DFT results

With WC, we obtain for Co (Fm-3m) a N(E) within ~0.2 eV of E_F of 1.141 states/eV per atom, an average Fermi velocity of 3.742 10⁵ m/s, a spin polarisation of the electronic states near the Fermi level of -72.46 % and a maximum local spin moment of 1.631 μ_B. Experimentally, Co (cubic close-packed (fcc), nanocrystalline, Fm-3m) has an ordered moment of 1.8 μB (film, 21.6 nm, for Co, 300 K, SQUID magnetometry). With PBE, we obtain for CdZn3O2Te2 (P-4m2) a calculated density of 6.007 g/cm³, an average nearest-neighbour interatomic distance of 2.334 angstrom, a lattice parameter a of 3.983 angstrom, a c-axis lattice parameter of 10.38 angstrom and an average of the 4 shortest interatomic distances from the O site of 2.135 angstrom. With PBEsol, we obtain for ordered Cd0.5Zn0.5Te (R3m, #160) (sheared by +1.2% between the [1-100] and [0001] axes) a strain energy per atom of 0.220 meV per atom and a tangential stress of 0.188 GPa. Calculations on LaNi2Si3 (P6/mmm, #191) with PET-OMAD-S (machine-learned potential) yield an atomic volume of 14.6 Å³/atom.